First-principles data

Within PBEsol, chromium dinitride (P6̄m2) is found to have a calculated electronic band gap of 0.65 eV.
diamond cubic silicon (Fd3̄m) was studied in PET-OMat-S (machine-learned potential), where its bulk modulus B equals 86 GPa. Measurements on it find a bulk modulus of 98 GPa (cubic diamond, 298 K).
SrMgSi (Pnma) was studied in HSE06, where its atomic volume equals 25.3 A^3/atom.
Hf₂Zr₂S₅Se₃ (Pm) was studied in GLLB-SC, where its calculated direct band gap equals 1.383 eV.
Within PBEsol, ZrTiPd₂Si₂ (R3m) is found to have a hole conductivity effective mass (directional harmonic mean) of 0.769 m0 and a median optical excitation energy of 2.599 eV.
Cd₃Zn₅S₆Te₂ (P3m1) was studied in r2SCAN, where its cell length a equals 4.069 Å, its unit-cell edge length c equals 26.68 Å, its mass per unit volume equals 4.827 g/cm^3 and its average distance from each atom to its closest neighbor equals 2.420 Å.
Sr₂NiO₃F (P4/nmm) was studied in PBEsol, where its atomic volume equals 13.0 A^3/atom.
VZnGa (P6₃/mmc) was studied in HSE06 (remark: doubtful: it includes the strain energy of another functional's geometry), where its enthalpy of formation equals -0.20 eV atom⁻¹.
La₂CoCrO₆ (R3̄) was studied in BEEF-vdW, where its net magnetic moment μ equals 0.30 μB per atom.
IrNi₃Ge₂Si₂ (Pm) was studied in WC (remark: doubtful: it includes the strain energy of another functional's geometry), where its enthalpy of formation equals -0.47 eV atom⁻¹.
Within GW (G0W0@HSE06), B₆P₅As (Cm) (+2.25% [001]/[010] shear strain) is found to have a calculated electronic band gap of 1.85 eV.
Within PET-OMat-S (machine-learned potential), Ti₅In₄ (I4/mmm) is found to have an atomic volume of 19.4 A^3/atom.
Within MACE-MPA-0 (machine-learned potential), Nb2Cu3Al (P63/mmc) (remark: without LO-TO splitting) is found to have a maximum zone-center phonon frequency (no LO-TO splitting) of 367 1/cm.
HfZr₄N₅ (I4/mmm) (biaxially strained by -2.4% in the (001) plane) was studied in LDA, where its atomic volume equals 11.1 A^3/atom.
Ca₃PBrCl₂ (P4/mmm) was studied in HSE06, where its elastic constant C33 equals 98.51 GPa, its elastic constant C44 equals 21.87 GPa, its Poisson's ratio ν_H in the Hill approximation equals 0.225, its longitudinal wave speed c_L in a polycrystal equals 5.442 km s⁻¹, its polycrystalline transverse sound velocity equals 3.243 km s⁻¹ and its elastic Debye temperature θ_D equals 354.7 K.
C54H58Ge2 (P-1) was studied in HSE06+D3(BJ) (remark: doubtful), where its electron effective mass equals 1.50 m0.
Within optB86b-vdW, CdGeCl6 (R-3) (on the lattice of CdSnCl6) is found to have an electron effective mass of 0.51 m0.
Within LDA, HfCoPdIn (P4/nmm) (remark: doubtful: it includes the strain energy of another functional's geometry) is found to have a total-energy difference E − E(ordered F4̄3m) of -59.42 meV/atom.
In₃NiAl₃Ge₂ (P6̄2m) was studied in HSE06, where its enthalpy of formation equals -0.05 eV atom⁻¹.
Within r2SCAN, La₂NiSi₃ (P6̄2m) is found to have an enthalpy of formation of -0.71 eV atom⁻¹.
Within rMS-RPBEl, Ag₂Al₃ (P3̄m1) is found to have an atomic volume of 17.8 A^3/atom.
Within PBEsol+SOC, FeCo4Pt (P6/mmm) is found to have a net magnetic moment μ of 1.63 μB per atom.
Within LAK, HfZrTiN₃ (Cm) (remark: doubtful: it includes the strain energy of another functional's geometry) is found to have a total-energy difference E − E(ordered P2/m) of -7.642 meV/atom.
Within PET-OMat-S (machine-learned potential), Mg₂ZrCrN₄ (P2/m) is found to have a polycrystalline shear modulus in the Voigt-Reuss-Hill approximation of 121.2 GPa, a Young's modulus (Voigt–Reuss–Hill average) of 296.0 GPa, a Poisson's ratio ν_H in the Hill approximation of 0.221, a longitudinal wave speed c_L in a polycrystal of 8.288 km s⁻¹, a polycrystalline transverse sound velocity of 4.960 km s⁻¹ and an elastic Debye temperature θ_D of 747.6 K.
Within OFR2, bcc iron (Im3̄m) (biaxially strained by +1% in the (110) plane) is found to have an atomic volume of 11.0 A^3/atom. In the lab, unstrained Fe (Im-3m) shows a volume of 11.64 Å³/atom (10 K, diffraction).
CsBe₄As₃ (P4/mmm) was studied in r²SCAN+D4, where its electron effective mass equals 0.36 m0.
Within PBEsol+DMFT, FeCo₄Si (C2/m) (fixed FeCo₄Ga cell) is found to have a largest screened d-shell local moment in the paramagnetic phase of 2.365 μ_B and a largest equal-time local magnetic moment of any d shell of 2.645 μ_B.
YFe2CoC (P4/mmm) was studied in HSE06 (remark: doubtful: the cell is unstable against strain in DFT), where its elastic constant C11 equals 242.2 GPa, its elastic constant C12 equals 66.62 GPa, its elastic constant C13 equals 77.39 GPa, its elastic constant C33 equals 210.0 GPa and its elastic constant C44 equals -128.2 GPa.
Within HSE06, indium monosulfide (Pnnm) (+4.5% [010]/[001] shear strain) is found to have a calculated direct band gap of 2.528 eV. Experimentally, unstrained InS (orthorhombic, Pnnm) has a smallest direct gap of 2.58 eV (single crystal, 10 K, optical absorption).
Within mBEEF, Zr₆FeGaSn (P6̄) (biaxially strained by -1% in the (0001) plane) is found to have a D(E) averaged from about 0.2 eV below to about 0.2 eV above E_F of 1.088 states/eV per atom, an E_strain of 2.636 meV/atom and a mean biaxial stress (tension positive) of -2.068 GPa.
Within PET-OMat-S (machine-learned potential), La7YO12 (Pm) (-0.8% biaxial strain in the (001) plane) is found to have an atomic volume of 15.6 A^3/atom.
Cr4NiGaC2 (P-6m2) (+1.5% uniaxial strain along [11-20], other dimensions held) was studied in PBEsol, where its D(E) averaged from about 0.2 eV below to about 0.2 eV above E_F equals 1.031 states/eV per atom, its E_strain equals 2.617 meV/atom and its uniaxial stress (tension positive) equals 5.416 GPa.